| formula | space group | lab value | functional | result |
|---|---|---|---|---|
| YSnSbO6 | No. 150 | - | a calculation of effective masses (r2SCAN on HSE06's structure, without spin-orbit coupling) | minimum eigenvalue of the hole effective-mass tensor 8.05 mₑ; m_h* along the heaviest direction 15.79 mₑ; energy separation to the next band at the valence band maximum 0.06 eV; minimum CB to CB+1 separation ΔE_min around the CBM 1.88 eV; minimum energy spacing between the highest and second-highest valence bands near the band edge 0.00 eV; absolute CBM offset between spin channels 0.00 eV |
| AgIn2 | No. 164 | - | DFT (PBEsol) | density ρ 8.59 g/cm^3; N(E_F) 0.32 per eV per atom |
| InSnBr3 | No. 63 | - | r2SCAN+rVV10 | density ρ 4.81 g/cm^3; energy relative to competing phases 30 meV per atom; cohesion energy 2.89 eV/atom |
| cubic LaCuO3 | - | - | r2SCAN+rVV10 | magnetization M 0.0 μB per atom |
| AuSbO4 | No. 65 | - | an independent-particle absorption spectrum (r2SCAN+rVV10, shifted to HSE06's gap) | birefringence value (Δn) at λ = 589 nm 0.491; refractive index n (λ = 589 nm) 2.21; calculated energy of the absorption threshold above the fundamental gap 0.39 eV |
| paraelectric hexagonal YGaO3 | - | - | r2SCAN, of the electrons alone, at long wavelengths | optical index n 1.975; birefringence Δn 0.016 |
| K2PbCr2O8 | No. 166 | - | r2SCAN meta-GGA | density ρ 4.40 g/cm^3; energy relative to competing phases -15 meV per atom; cohesion energy 4.62 eV/atom |
| Y6WO12 | R-3 | volume = 13.45 Å³/atom (diffraction) | self-consistent phonons (a learned potential corrected by r2SCAN, on DFT's structure as the potential relaxed it when warm) | volume at room temperature from SCPH with an r2SCAN-corrected machine-learned potential 13.64 Å³ per atom; degree of anharmonicity at room temperature (SCPH, machine-learned potential corrected to r2SCAN) 0.22 |